According to r²SCAN+rVV10, B2 ScIr has a cohesive energy of 7.01 eV per atom.
At the PET-OMat, Reuss's bound at 300 K, on a structure that the potential relaxed and DFT didn't level, monoclinic zirconia shows a bulk modulus of 183 GPa. As measured, it has a bulk modulus of 159 GPa (powder, 298 K, synchrotron X-ray diffraction under hydrostatic pressure).
According to r²SCANh, 1T-TiTe2 (P-3m1) has a magnetic moment of 0.00 μB/atom.
According to rVV10, La2S3 (Pnma) has a formation energy of -2.31 eV/atom. Experimentally, La2S3 (Pnma) has a formation enthalpy of -1184.1 kJ/mol (rhomb, 298 K).